First-principles data

rock salt NbC
functional: PBEsol
volume per atom: 11.0 Å^3/atom
expt.: volume = 11.16 Å³/atom (diffraction)

BiSbSe3 (space group P2_1/m, no. 11)
functional: optB88-vdW
Voigt–Reuss–Hill shear modulus: 20.15 GPa
E_VRH: 50.03 GPa
Poisson's ratio (Voigt–Reuss–Hill average): 0.241

CuCo5 (space group P-6m2, no. 187), +3% (0001) biaxial strain
functional: LDA
calculated E_g: 0.00 eV

Nb2SnPbO6 (space group P4/mmm, no. 123)
functional: MACE-MPA-0 (machine-learned potential)
volume per atom: 13.9 Å^3/atom

h-ScN (space group P6_3/mmc, no. 194), initial structure: wurtzite
functional: PBE
volume per atom: 13.5 Å^3/atom
expt.: ScN (Fm-3m): volume = 11.46 Å³/atom (diffraction)

CuAuO4Cl2, 2D slab
functional: HSE06
electron affinity (EA): 5.98 eV

AlIn3O6 (space group Cm, no. 8)
functional: MACE-MPA-0+D3(BJ) (machine-learned potential)
Voigt–Reuss–Hill shear modulus: 46.65 GPa
E_VRH: 123.3 GPa
Poisson's ratio (Voigt–Reuss–Hill average): 0.322
longitudinal acoustic velocity (polycrystalline average): 5.461 km/s
isotropic aggregate V_S: 2.799 km/s
Debye temperature from elastic constants: 396.6 K

ZrV3Si2Ge2 (space group Pm)
functional: revPBE
near-Fermi-level density of states (DOS, window half-width ≈ 0.2 eV): 0.921 states/eV per atom

GaIn2P2As (space group P3m1, no. 156)
functional: rSCAN
calculated E_g: 0.42 eV

Cs2Se (space group P63/mmc), at 1 GPa
functional: LDA
remark: doubtful
hole eff. mass (directional harmonic avg.): 0.696 m₀

Ta2NbC3 (space group P-6)
functional: PBE
formation energy per atom: -0.13 eV/atom

A15 AlMo3 (space group Pm-3n, no. 223)
functional: EAM (force field)
volume per atom: 16.5 Å^3/atom

monoclinic AlGaO3 (space group C2/m, no. 12), +0.75% (001) biaxial strain
functional: PBEsol
calculated lowest direct bandgap: 3.369 eV
expt.: AlGaO3 (alloy, R-3c): band gap = 6.45 eV (film, XPS energy-loss onset)

RuBiFe2O6 (space group R3)
functional: MACE-MPA-0 (machine-learned potential)
C44: 33.61 GPa
Poisson's ratio (Voigt–Reuss–Hill average): 0.354
longitudinal acoustic velocity (polycrystalline average): 4.768 km/s
isotropic aggregate V_S: 2.267 km/s
Debye temperature from elastic constants: 328.4 K

MnMoO4 (space group Cmmm), +0.5% biaxial strain in the (010) plane
functional: LDA
net spin moment: 0.37 Bohr magnetons per atom

AgMo (space group Cmmm, no. 65), [001] axis strained uniaxially by -1%
functional: LDA
calculated E_g: 0.00 eV

MoTaN (space group P4/nmm, no. 129), [100] axis strained uniaxially by -1.6%
functional: PET-MAD-S 1.6 (machine-learned potential)
volume per atom: 12.3 Å^3/atom
expt.: unstrained MoTaN (P4/nmm): volume = 12.34 Å³/atom (diffraction)

As2S3 (space group C2/m, no. 12), in the As2Se3 lattice
functional: r2SCAN+rVV10
electron effective mass: 0.40 m₀

Ge2SSe, sheet
functional: HSE06
ionization potential: 4.45 eV

Bi2Mg2Cd (space group P-3m1, no. 164)
functional: SevenNet-l3i5 (machine-learned potential)
C11: 28.36 GPa
C12: 41.46 GPa
C13: 29.90 GPa
C33: 55.06 GPa
C44: -8.51 GPa

BaCaZr2O6 (space group I-42m)
functional: rigid-ion Morse (force field)
volume per atom: 14.0 Å^3/atom

LiPdGa2 (space group Fm-3m), +2.4% biaxial strain in the (001) plane, other dimensions held
functional: PET-MAD-S 1.6 (machine-learned potential)
lowest zone-center optical phonon frequency (negative if imaginary): 117.0 1/cm

Ag3AuIn4N4I4 (space group C2), +2.4% uniaxial strain along [010], other dimensions held
functional: PBE
average nearest-neighbor distance: 2.345 Å
shortest center-to-vertex distance in the Au coordination polyhedron: 2.101 Å
maximum first-shell bond length around gold: 2.101 Å

Al8CrW (space group C2/m, no. 12)
functional: PET-OMat-S (machine-learned potential)
formation energy per atom: -0.11 eV/atom

ThSi (space group P6_3/mmc, no. 194)
functional: PBEsol
remark: without LO-TO splitting
highest optical phonon frequency at Γ: 258 1/cm

PtSnTe4 (space group P-3m1, no. 164)
functional: optB88-vdW
bulk elastic modulus: 44 GPa

PtFe (space group Imm2, no. 44)
functional: PBEsol
formation energy per atom: -0.15 eV/atom
expt.: PtFe (P4/mmm): formation enthalpy = -45.9 kJ/mol, or -0.238 eV per atom (give or take 0.02)

GaAgSTe (space group R3m, no. 160)
functional: PBEsol
calculated E_g: 0.00 eV

NiPd2IrSi4 (space group Pm, no. 6)
functional: LDA
near-Fermi-level density of states (DOS, window half-width ≈ 0.4 eV): 0.270 states/eV per atom

Mg4SSeTe2 (space group P3m1, no. 156)
functional: PBEsol
electron effective mass: 0.21 m₀

Au3K3Sb2 (space group R-3m, no. 166), [0001] axis strained uniaxially by +0.75%
functional: PET-OMat-S (machine-learned potential)
volume per atom: 31.9 Å^3/atom
expt.: unstrained Au3K3Sb2 (R-3m): volume = 29.83 Å³/atom (diffraction)

Al8Cu2PtRu (space group C222, no. 21)
functional: MACE-MPA-0 (machine-learned potential)
lowest zone-center optical phonon frequency (negative if imaginary): 66.91 1/cm